With DD-PBE0 on HSE06 geometries, we obtain for the N-vacancy pair (NO–VO) in sinoite (disilicon dinitride oxide) (charge 0, spin 1/2, about Cs symmetry, nucleus: O with 2 Si at 1.63 Å, 5.17 Å from the atom with the most spin, mean of 2 alike) an a_iso(¹⁷O) of -2.19 MHz, an anisotropic part b of the ¹⁷O hyperfine interaction (A∥ = a_iso + 2b) of -0.36 MHz, a ¹⁷O quadrupolar coupling constant C_Q of -5.52 MHz and a site spin magnetisation (Voronoi-cell integration) of 0.002 electrons.
Calculations on the elementary step SiCl2OCH3* + * → SiClOCH3* + Cl* on TaSi2(10-12) with Si termination with harmonic transition-state theory on RPBE//rev-vdW-DF2 (remark: the surface itself rearranges) yield a decadic logarithm of the forward rate coefficient in s⁻¹ at 200 °C of 3.4, a decadic logarithm of the forward rate coefficient in s⁻¹ at 300 °C of 4.9, a decadic logarithm of the forward rate coefficient in s⁻¹ at 400 °C of 5.9 and a log10 of the reverse rate coefficient in s⁻¹ per surface site at 300 °C, for unit coverages of the reacting species of 8.2.
With B2GP-PLYP-D3(BJ)//ωB97X-D3(BJ), we obtain for the gas-phase dissociative ionization e⁻ + InMe2(NCO) → InMe2⁺ + NCO + 2 e⁻ (remark: not checked against measurements) a thermodynamic threshold energy at 0 K of 10.09 eV.
With ωB97M-V//ωB97X-D3(BJ), we obtain for the gas-phase dissociation MoCp2(NH2)2 → MoCp(NH2)2 + Cp (remark: not checked against measurements; a ground state's spin is unsure) a bond dissociation energy (BDE) at 0 K of 2.32 eV.
Calculations on a shorted capacitor of monoclinic (P21/c) HfO2 (001) between Si-ended CoSi2(001) electrodes (8 cation planes thick, clamped to the polar phase's lattice, twofold axis a along the polar phase's long axis, fluorite-type CoSi2 strained to fit the film, abrupt single-domain model) with PBEsol on r2SCAN+rVV10 geometries (remark: the same calculation in HSE06 missed its lab check; the electrode is strained by up to 5.6%) yield a Φ_Bn averaged over both interfaces of 0.63 eV and a hole Schottky barrier φ_p (top and bottom interface average) of 3.40 eV.
With r2SCAN, we obtain for Pt2Al (Pmma, no. 51) (setting with b shortest and a longest) a lattice constant a of 16.366 angstrom, a lattice parameter b of 3.925 angstrom and a c-axis lattice parameter of 5.463 angstrom. In the lab, Pt2Al (Pmma) shows a = 16.297, b = 3.921, c = 5.439 Å (on the paper's own axes).
Calculations on the ligand-exchange pathway from MoF6 + Al(CH3)2Cl to MoClF5 + Al(CH3)2F in the gas phase with ωB97M-V//ωB97X-D3(BJ) (remark: not checked against measurements) yield a 298 K enthalpy of the transition structure for elementary step 1 of 2 on the singlet PES relative to infinitely separated reactants of -8.5 kJ/mol.
Calculations on the reaction Si-N + H2O → Si-OH + H-N of one molecule with one Si-N bond in amorphous Hf2Si2O5N2 network (lowest of all such bonds tested) with PBE0-D3(BJ) on r2SCAN+rVV10 geometries (remark: the same calculation in r2SCAN+rVV10 missed its lab check on reaction energies; a learned potential made the glass; the search is unsure in glasses with a metal) yield a ΔE_rxn (vs. free molecule + empty glass, negative = favourable) of -2.32 eV.
With RPBE//rev-vdW-DF2, we obtain for the loss of one H atom from adsorbed CHCCHCCCH to the Ru(10-11) surface, leaving CHCCCHCC* and H* a forward activation barrier from the adsorbed reactant of 0.84 eV.
Calculations on the reaction Si-O + HF → Si-F + H-O of one molecule with one Si-O bond in amorphous fluorinated silicon oxide (SiOF) with 7 at.% fluorine (simulation cell Si36F8O68) (one site chosen for a low-lying TS, d(Si–O) = 1.63 Å, ∠Si–O–Si = 132°, 4 O on the attacked Si, 2 Si on the leaving O) with r2SCAN+rVV10 (remark: barely checked against measurements; the glass is a bond-switching model; probably about 0.2 eV too low, to judge by coupled cluster on molecules; the highest of 2 saddles) yield an energy of the activated complex relative to the free gas and the bare glass of 0.57 eV and an E_act with respect to the molecule's most favorable state next to the bond of 1.07 eV.
Calculations on a Mo atom (in ClMoO2; bonded to 2 O and Cl, and to 2 O of the surface) of the adsorbed product of the step O-H* + MoO2Cl2 → O-MoO2Cl* + HCl on a-InGaZnO4 with OH coverage of 6.9 nm⁻² (adsorption density 0.86 nm⁻²) with HSE06 ΔSCF on r2SCAN+rVV10 geometries (remark: its lab check passed, but had no case like this; one small patch, and a learned potential made the glass; the surface is metastable, as it has a lower form; its calibration, in a metal, may not carry over; the product may have lower forms; less sure, as electrons probably drifted into a level that the hole pulls down; functionals disagree widely; less sure for a transition metal in a compound) yield a binding energy E_b of the molybdenum 3d5/2 level with respect to the vacuum level of the surface without adsorbates (calibrated to one measured line) of 238.32 eV.
With HSE06+rVV10 on r2SCAN+rVV10 geometries, we obtain for one Fe atom on free-standing pristine monolayer 1T-PtSe2 (where it lands, in a periodic sheet of 48 atoms) (remark: the spin state depends on the k-mesh) an ε_HOMO relative to E_vac on the atom's side of -4.62 eV and a lowest unoccupied molecular orbital (LUMO) energy with respect to the vacuum on the atom's side of the sheet of -4.19 eV.
Calculations on Ge-doped GaAs (F-43m, 8.1×10²⁰ cm⁻³, 3.7% of As sites substituted) (periodic neutral impurities, r2SCAN lattice of the undoped host, spin-orbit coupling neglected) with LAK on r2SCAN geometries (remark: not checked against measurements) yield a number of valence-band holes per acceptor of 1.
With RPBE on rescaled r2SCAN geometries, we obtain for the Ta-O pair (Ta on Cu's site and interstitial O) in Cu (Fm-3m) (108-site supercell) (remark: not checked against measurements) an E_b of the most stable configuration found (E_b > 0 for attraction) of 1.043 eV.
With RPBE + Boltzmann transport, we obtain for Y2Rh3Ge (R-3m) (remark: the same calculation in r2SCAN missed its lab check) a ρ_a(295 K), phonon-limited of 44.7 μΩ-cm, a c-axis phonon-limited resistivity at 295 K of 17.7 μΩ-cm and a direction-averaged phonon-limited resistivity at 295 K of 29.6 μΩ-cm.
With ωB97M-V/SMD//B3LYP-D4 with 12 explicit outer waters and a learned potential's vibrations, we obtain for the aqueous conversion of [CuF2(H2O)2]⁻ (tetrahedral, singlet) to [CuF2]⁻ (linear, singlet) (balanced with H2O(l)) (remark: not checked against measurements; unsure by about 10 kJ/mol) a change in standard Gibbs free energy at 25 °C of 5.0 kJ/mol.